Computed values

With r2SCAN, we obtain for the (001) surface of K2[B(OH)3](C4H2O4) in P212121 an ionization potential (IP) of 6.09 eV.
Calculations on the (010) surface of CaZn3Fe8O16 in C2 with r2SCAN+U yield a surface energy of 1.13 J/m².
Calculations on PtRh3Co4 in #42 with r2SCAN yield a bulk modulus K of 243 GPa.
With PBEsol+DMFT at 600 K, paramagnetic, we obtain for K5Ba3Nb4Mo4O24 in C2 (double counting: following, bands: pbesol, kelvin: 600) a band gap of the paramagnetic state from DMFT of 0.0 eV, a m*/m_band (DMFT) of 1.61, a linear specific-heat coefficient γ (DMFT, per f.u.) of 75.4 mJ/(mol K²), a maximum single-axis long-lived local moment of the paramagnetic phase from DMFT of 0.70 μB and a maximum DMFT instantaneous local moment √⟨m_z²⟩ of 1.78 μB.
Calculations on a (10-10)-oriented Zn6CuPd3Co2 surface in #164 with PBEsol yield a surface energy of 1.74 J/m².
Calculations on Sn2Mn2O5 in #2 with r2SCAN+U+rVV10 yield an enthalpy of formation of -1.85 eV per atom.
With r2SCAN+U+rVV10, we obtain for SnCr2Se5 in #36 a calculated minimum direct band gap of 0.45 eV.
Calculations on CdK4Rb2P2Te in #166 with HSE06, on r2SCAN's cells yield a dE_g/dP (HSE06) of 147 meV per GPa and a volume deformation potential a_V of the HSE06 gap of -2.32 eV.
With r2SCAN+rVV10, we obtain for Bi6MnMg10Te2 in #156 a mass density of 5.33 g/cm³, a decomposition energy ΔE_d (compound minus competing phases) of 50 meV atom⁻¹, a cohesive energy per atom of 2.59 eV per atom and a density of states at the Fermi energy of 0.11 per eV per atom.
Calculations on HfO2 in C2/m with r2SCAN yield a calculated minimum direct band gap of 5.75 eV. Measurements on HfO2 (monoclinic, P21/c) find a smallest direct gap of 5.61 eV (powder, 300 K, diffuse reflectance).
With r2SCAN, we obtain for a (102)-oriented PtCoFe2 surface in #123 a surface energy of 2.31 J/m².
Calculations on V4Ti8Sr11NaN24 in #99 with PBEsol yield a mass density of 4.76 g/cm³, a decomposition energy ΔE_d (compound minus competing phases) of 55 meV atom⁻¹ and a density of states at the Fermi energy of 0.16 per eV per atom.
With r2SCAN, we obtain for a (201)-oriented Ti2GaSbO8 surface in #10 a surface energy of 1.10 J/m².
Calculations on RuCa2O5 in #139 with r2SCAN yield a mass density of 4.11 g/cm³, a decomposition energy ΔE_d (compound minus competing phases) of 233 meV atom⁻¹ and a cohesive energy per atom of 5.06 eV per atom.
Calculations on WSc2Te5 in #2 with r2SCAN+rVV10 yield an enthalpy of formation of -0.90 eV per atom.
With r2SCAN+rVV10, we obtain for GaSnNO4 in Pmn21 an enthalpy of formation of -1.58 eV per atom.